Calculations on α-PbO2-type SnO2 [Pbcn] with HSE06@PBE yield a calculated smallest direct gap of 3.068 eV. Measurements on SnO2 (Pbcn) find a band gap of 3.74 eV (film, optical transmission).
With optB88-vdW, we obtain for phosphorus at the silicon position (PSi) in 2H-silicon carbide ((0001)-oriented, in-plane biaxial strain of -0.75%, 1 of 18 sites doped) (remark: doubtful: it includes the strain energy of another functional's geometry) a substitution energy of 2.6 eV.
Calculations on P substituting for Se in MoNbS2Se2 [P-6m2] (1 in 8) with PBE+D3(BJ) yield a density of states within about 0.4 eV of the Fermi level of 0.409 states/eV per atom.
With PBE, we obtain for Na$_{4}$MgInPb$_{2}$ [P-6m2] a density of states within about 0.4 eV of the Fermi level of 0.343 states/eV per atom.
With PBEsol+D3(BJ), we obtain for the (010) surface of AgCu4Al5 [Cm] (4.1 Å film) a calculated band gap of 0.0 eV.
Calculations on ZB gallium arsenide(110) (film 16.1 angstroms in thickness) with Tersoff (force field) yield a surface energy of 0.9 J/m2. Measurements on it find a surface energy of 0.86 J/m² (zinc-blende, (110) face).
Calculations on ordered Cd0.25Zn0.75Se0.25S0.25Te0.5 [Cm, #8] with r²SCAN yield a hole mass (harmonic mean over directions) of 0.267 m_e.
With r²SCAN, we obtain for arsenic at the germanium position (AsGe) in Y$_{4}$Ge$_{3}$ [I-43d] (with 8.33% arsenic) a density of states within about 0.4 eV of the Fermi level of 0.530 states/eV per atom.